How well do first-principles methods describe Na2LiP3O9·4H2O (P-1)?

Volume. Calculations give 10.54 Å³/atom with r2SCAN and 10.28 Å³/atom with r2SCAN+rVV10. In the lab it is 10.72 Å³/atom (diffraction).